Calculated properties

ZnGaBr₃ (P2₁/c) | r²SCAN | net magnetic moment μ 0.0 μ_B/atom
(101̄0) SrNi₃In₂ surface (P6/mmm), NM calculation | r²SCAN | γ_surf 1.1 J/m²
double perovskite Cs₂NaLuCl₆ | r2SCAN+rVV10 | atomic volume 29 Å³/atom
ScNiPt₆ (Fm3̄m) | r²SCAN | density ρ 17.55 g/cm3 | decomposition energy (negative if stable) 62 meV atom⁻¹ | cohesion energy 5.89 eV atom⁻¹ | electronic DOS g(E_F) 1.20 per eV per atom
KHf2Ta7C9 (P4/mmm) | r²SCAN | atomic volume 13 Å³/atom
Ag₂CuNbTe₄ (P4̄2m) | r2SCAN+rVV10 | atomic volume 30 Å³/atom
Sc₄Hf₃TaN₈ (R3̄m) | r²SCAN | calculated electronic band gap 0.0 eV
ZrTiTe₄ (P2/m) | r2SCAN+rVV10 | density ρ 6.18 g/cm3 | decomposition energy (negative if stable) 15 meV atom⁻¹ | cohesion energy 4.41 eV atom⁻¹ | electronic DOS g(E_F) 0.33 per eV per atom
MgScZr₃CN₄ (Imm2) | r²SCAN | net magnetic moment μ 0.0 μ_B/atom
tetragonal scheelite BiVO4 (I41/a) | r²SCAN | atomic volume 13 Å³/atom; vs measured: BiVO4 (Pbcn): volume 13.46 Å³/atom (diffraction)
(001) Co₅Ga₄Sb₂ surface (C2/m) | r²SCAN | γ_surf 0.1 J/m²
SnO(SO₄) (P1̄), (101) face | r²SCAN | valence band maximum below the vacuum level 9.4 eV